Calculated properties

Compound; Symmetry; Functional; Result; measured
Cl5O2S2; R3, rhombohedral; r²SCAN+D4; decomposition energy ΔEd (compound minus competing phases) 105 meV atom⁻¹; -
FeSe2Tl2; C2/m, monoclinic; r²SCAN+rVV10; net magnetization 0.00 μB/atom; -
scheelite-type F4SrZn; -; r²SCAN; computed band gap 5.92 eV; -
β-ditantalum hydride; -; r²SCAN; average volume per atom 12.9 Å3/atom; -
AsCs2K; P4/nmm, tetragonal; r²SCAN+rVV10; average volume per atom 37.8 Å3/atom; -
LiO5V2; C2/m, monoclinic; r²SCAN+U; average volume per atom 11.3 Å3/atom; LiO5V2 (Cmcm): volume = 12.53 Å³/atom (diffraction)
Bi2Cd2KLi; Amm2, orthorhombic; r²SCAN; "ρ_calc 6.02 g/cm³; decomposition energy ΔEd (compound minus competing phases) 26 meV atom⁻¹; energy of cohesion 1.89 eV per atom; density of states at the Fermi level 0.014 per eV per atom"; -
Be7N6Si; Pm, monoclinic; PBE; enthalpy of formation -1.05 eV per atom; -